First-principles data

According to SevenNet-l3i5 (machine-learned potential), ordered NiGe0.125Si0.875 (Pm) has a V/N of 12.3 Å³/atom.
According to PET-OMat-S (machine-learned potential), chalcopyrite MgSnAs2 (I-42d) has a V/N of 28.6 Å³/atom.
According to PBEsol, ordered Ta1.5Nb0.5C (Cm) has a V/N of 13.7 Å³/atom.
At the PBEsol+D3(BJ) level, CsCl-type CsBr (Pm-3m) shows a V/N of 35.9 Å³/atom.
At the LDA level, SbNbBi2I2 (P-6m2) shows a V/N of 28.0 Å³/atom.
In experiments on unstrained YN (Fm-3m), the volume is 14.50 Å³/atom (diffraction). According to LDA, rock-salt yttrium mononitride (+1.6% equibiaxial strain in (001)) has a V/N of 14.3 Å³/atom.
Experimentally, unstrained SrRuO3 (Pnma) has a volume of 12.08 Å³/atom (diffraction). According to MACE-MPA-0 (machine-learned potential), SrRuO3 (I4/mcm) (+1.2% biaxial strain in the (001) plane) has a V/N of 12.7 Å³/atom.
As measured, MgAuSn (F-43m) at ambient pressure has a volume of 21.95 Å³/atom (diffraction). According to PBEsol, half-Heusler MgAuSn (pressurized to 1.5 GPa) has a V/N of 21.6 Å³/atom.
At the MACE-MPA-0 (machine-learned potential) level, BaCoFeAs2 (I-4m2) (+2% biaxial strain in the (001) plane) shows a V/N of 19.9 Å³/atom.
At the SevenNet-0+D3(BJ) (machine-learned potential) level, LiScS2 (P3m1) (+2% biaxial strain in the (0001) plane) shows a V/N of 20.5 Å³/atom.
At the GFN1-xTB (tight binding) level, Ga5BAs6 (P3m1) (+3% biaxial strain in the (10-10) plane) shows a V/N of 23.0 Å³/atom.
At the GFN1-xTB (tight binding) level, GaAl2As3 (P3m1) (+0.8% uniaxial strain along [1-100]) shows a V/N of 22.5 Å³/atom.
At the PBEsol level, NbMo2N3 (P-6m2) (-1% equibiaxial strain in (10-10)) shows a V/N of 9.9 Å³/atom.
According to PBE, ordered Cd0.5Zn0.5Se0.5Te0.5 (P3m1) (+1% equibiaxial strain in (0001)) has a V/N of 30.5 Å³/atom.
When PdSb (P63/mmc) is measured, the volume is 20.10 Å³/atom (diffraction). According to LAK, NiAs-type palladium antimonide (P63/mmc before relaxation) has a V/N of 22.2 Å³/atom.
According to PBEsol, Th2Sn3Bi3 (R-3m) (-3% uniaxial strain along [0001]) has a V/N of 27.2 Å³/atom.